| compound | symmetry | case | theory | remark | result | observed |
|---|---|---|---|---|---|---|
| CuNaB2Te4 | I422, No. 97 | at 4 GPa | vdW-DF | - | density of states within about 0.2 eV of the Fermi level 0.101 states/eV per atom | - |
| Sr2NaCBr | P4mm, No. 99 | +0.75% uniaxial strain along [100] | GGA-PBE | - | density of states within about 0.2 eV of the Fermi level 0.310 states/eV per atom; energy relative to the unstrained cell 0.069 meV/atom; uniaxial stress, positive in tension 0.121 GPa | - |
| SnCdCa | P-62m, No. 189 | - | GGA-PBE | - | density of states within about 0.2 eV of the Fermi level 0.142 states/eV per atom | - |
| tetragonal WSi2 | I4/mmm | -1% uniaxial strain along [100] | LAK | - | density of states within about 0.2 eV of the Fermi level 0.065 states/eV per atom; energy relative to the unstrained cell 1.733 meV/atom; uniaxial stress, positive in tension -4.153 GPa | - |
| Mo6InAs | Pm-3 | - | revTPSS | - | density of states within about 0.2 eV of the Fermi level 0.520 states/eV per atom | - |
| MoW2Ta2 | Fmm2, No. 42 | -2.4% uniaxial strain along [001] | GGA-PBE | - | density of states within about 0.2 eV of the Fermi level 0.544 states/eV per atom | - |
| ordered Zr0.5Ti0.5Si0.75Ge0.25 | Pm, No. 6 | -1.2% biaxial strain in the (100) plane | GGA-PBE | - | density of states within about 0.2 eV of the Fermi level 0.355 states/eV per atom; energy relative to the unstrained cell 4.023 meV/atom; mean in-plane stress, positive in tension -3.177 GPa | - |
| MgHgZnSe3 | P3m1 | on the lattice of MgHgZnS3 | GGA-PBE | doubtful | density of states within about 0.2 eV of the Fermi level 0.220 states/eV per atom | - |
| Nb | Im-3m | - | r²SCAN | - | density of states within about 0.2 eV of the Fermi level 1.470 states/eV per atom; mean Fermi velocity 5.759 10⁵ m/s; Drude plasma energy (mean over directions) 9.187 eV; resistivity times mean free path, ρλ (mean over directions) 3.993 10⁻¹⁶ Ω m² | plasma energy = 7.21 eV (from infrared Drude fit, optical), product of resistivity and mean free path = 3.7 10⁻¹⁶ Ω m² (the empirical constant of Goodman and Kuhn) |
| TaVSr2O6 | P4/mmm, No. 123 | - | GGA-PBEsol | - | density of states within about 0.2 eV of the Fermi level 0.241 states/eV per atom; spin polarisation near the Fermi level 70.24 %; largest spin moment on one atom 1.337 μB | - |
| CuBaP | P6_3/mmc, No. 194 | +1% uniaxial strain along [0001] | GGA-PBE | - | density of states within about 0.2 eV of the Fermi level 0.225 states/eV per atom | - |
| BaCuSnO4 | I4mm | - | r²SCAN | doubtful | density of states within about 0.2 eV of the Fermi level 0.111 states/eV per atom | - |
| ReMoS2Te2 | P3m1 | - | PBE+D3(BJ) | - | density of states within about 0.2 eV of the Fermi level 0.468 states/eV per atom; Drude plasma energy (mean over directions) 2.071 eV; Drude plasma energy (in the basal plane) 2.501 eV; Drude plasma energy (along c) 0.590 eV; resistivity times mean free path, ρλ (mean over directions) 30.52 10⁻¹⁶ Ω m²; resistivity times mean free path, ρλ (in the basal plane) 20.98 10⁻¹⁶ Ω m² | - |
| Co2Cu2Ru | I4/mmm, No. 139 | on the lattice of RuRh2Co2 | GGA-PBE | - | density of states within about 0.2 eV of the Fermi level 1.115 states/eV per atom; spin polarisation near the Fermi level -33.40 %; largest spin moment on one atom 1.736 μB | - |
| Sn2CuCoTa2 | P3m1, No. 156 | on the lattice of Hf2CoCuSn2 | GGA-PBE | doubtful | density of states within about 0.2 eV of the Fermi level 0.481 states/eV per atom | - |
| Ge2HfNbO6 | P4/mmm, No. 123 | - | LDA | - | density of states within about 0.2 eV of the Fermi level 0.360 states/eV per atom | - |
| TiSi | Cmmm, No. 65 | +3% biaxial strain in the (100) plane | vdW-DF2 | - | density of states within about 0.2 eV of the Fermi level 0.681 states/eV per atom; mean in-plane stress, positive in tension 4.338 GPa | - |
| FeScLa2O6 | P4/mmm, No. 123 | at 6 GPa | LDA | - | density of states within about 0.2 eV of the Fermi level 0.395 states/eV per atom; spin polarisation near the Fermi level -78.46 % | - |
| Ir2GdKSe6 | P4/mmm, No. 123 | - | GGA-PBE | - | density of states within about 0.2 eV of the Fermi level 0.814 states/eV per atom; spin polarisation near the Fermi level -2.42 % | - |
| L21 Ni2MnSb | - | - | PBE+D2 | - | density of states within about 0.2 eV of the Fermi level 0.583 states/eV per atom; mean Fermi velocity 4.318 10⁵ m/s; spin polarisation near the Fermi level -10.89 %; largest spin moment on one atom 3.570 μB | - |
| Pt3PdGe4 | Pm, No. 6 | - | LDA | - | density of states within about 0.2 eV of the Fermi level 0.278 states/eV per atom | - |
| Rh2BaB2 | I4/mmm, No. 139 | - | GGA-PBE | - | density of states within about 0.2 eV of the Fermi level 0.250 states/eV per atom; Drude plasma energy (mean over directions) 2.930 eV; Drude plasma energy (in the basal plane) 3.206 eV; Drude plasma energy (along c) 2.282 eV; resistivity times mean free path, ρλ (mean over directions) 30.63 10⁻¹⁶ Ω m²; resistivity times mean free path, ρλ (in the basal plane) 26.07 10⁻¹⁶ Ω m² | - |
| ScAg3C | Pm-3m | - | LDA | - | density of states within about 0.2 eV of the Fermi level 0.827 states/eV per atom | - |
| Nb2VHfN4 | Pmm2, No. 25 | - | r²SCAN | - | density of states within about 0.2 eV of the Fermi level 0.435 states/eV per atom | - |
| CsCl-type RuSc | - | at 16 GPa | TPSS | - | density of states within about 0.2 eV of the Fermi level 0.731 states/eV per atom; mean Fermi velocity 6.138 10⁵ m/s | - |
| MnVB2 | Amm2, No. 38 | - | r²SCAN | - | density of states within about 0.2 eV of the Fermi level 0.388 states/eV per atom; mean Fermi velocity 3.190 10⁵ m/s; spin polarisation near the Fermi level 31.32 %; largest spin moment on one atom 2.184 μB | - |
| Fe3Co3Pb2C2 | Pmmm | +0.5% biaxial strain in the (100) plane | GGA-PBEsol | - | density of states within about 0.2 eV of the Fermi level 1.002 states/eV per atom; spin polarisation near the Fermi level -17.45 %; largest spin moment on one atom 1.581 μB; energy relative to the unstrained cell 0.109 meV/atom; mean in-plane stress, positive in tension 1.440 GPa | - |
| NiAl | P213 | - | LDA | - | density of states within about 0.2 eV of the Fermi level 0.313 states/eV per atom | - |
| delta-HfN | - | - | GGA-PBE | - | density of states within about 0.2 eV of the Fermi level 0.311 states/eV per atom; mean Fermi velocity 10.71 10⁵ m/s | - |
| PdCo | P3m1, No. 156 | -1.2% uniaxial strain along [0001] | GGA-PBE | - | density of states within about 0.2 eV of the Fermi level 1.022 states/eV per atom; spin polarisation near the Fermi level -70.58 %; largest spin moment on one atom 2.042 μB; energy relative to the unstrained cell 1.421 meV/atom; uniaxial stress, positive in tension -3.007 GPa | unstrained PdCo (phase not stated): ordered moment = 1.97 μB (for Co, neutron diffraction) |
| ordered W0.5Mo0.5N | P-3m1, No. 164 | +1.6% biaxial strain in the (0001) plane | GGA-PBEsol | - | density of states within about 0.2 eV of the Fermi level 0.436 states/eV per atom; mean Fermi velocity 7.272 10⁵ m/s; energy relative to the unstrained cell 10.86 meV/atom; mean in-plane stress, positive in tension 10.84 GPa | - |
| γ-TiAl | P4/mmm | - | r²SCAN | - | density of states within about 0.2 eV of the Fermi level 0.793 states/eV per atom; mean Fermi velocity 4.092 10⁵ m/s; shear modulus (Hill average) 77.12 GPa; Young's modulus (Hill average) 191.0 GPa; Poisson's ratio (Hill average) 0.238; longitudinal speed of sound in a polycrystal 7.614 km/s | TiAl (γ, P4/mmm): shear modulus = 75.7 GPa (298 K), Young's modulus = 170 GPa (298 K, approximate), Poisson's ratio = 0.238 |